compound; space group; system; functional; remark; mean atomic volume [A^3/atom]; lab value
monoclinic Hf₂TaV₃C₄; C2; -; r2SCAN+D3(BJ); -; 12.3; -
L12 TiPt3; Pm-3m; -; DFT (r2SCAN); -; 15.1; volume = 14.80 Å³/atom (diffraction)
orthorhombic TaMo₅; Cmmm; under 15 GPa pressure; OFR2; -; 15.0; -
tetragonal CaSr₃S₄; P4/mmm; -; r2SCAN+D3(BJ)-ATM; -; 26.2; -
tetragonal RhCu₂Zn₃; P4/mmm; -; r2SCAN+rVV10; -; 12.6; -
tetragonal Ti₄Mo; I4/m; -; DFT (r2SCAN); -; 16.8; -
TaF4; I4/mmm; -2% biaxial strain in the (001) plane; HSE06+D3(BJ); -; 12.8; -
tetragonal CaYIr₂; P4/mmm; -; DFT (r2SCAN); -; 19.7; -
TlInSeBr6; I-4; -; hybrid DFT (HSE06); -; 32.8; -
tetragonal ScNbSi; P4/nmm; -; DFT (r2SCAN); -; 18.6; -
cubic PtSi₂; Fm3̄m; -; vdW-DF-cx; -; 16.4; -
cubic ScCu₄Cd; F4̄3m; -; r2SCAN+SOC; -; 14.2; -
rhombohedral cesium lead tribromide; R3̄c; +3% (0001) biaxial strain; DFT (r2SCAN); -; 41.8; unstrained CsPbBr3 (Pnma): volume = 39.83 Å³/atom (diffraction)
orthorhombic Zr₃MoRu₂Si₃; Amm2; -; HSEsol; -; 15.6; -
monoclinic Sr₄TiSnO₈; C2/m; -; rigid-ion Morse (force field); doubtful; 14.4; -
tetragonal Hf₄CB₃; P4/mmm; -; mBEEF; -; 13.3; -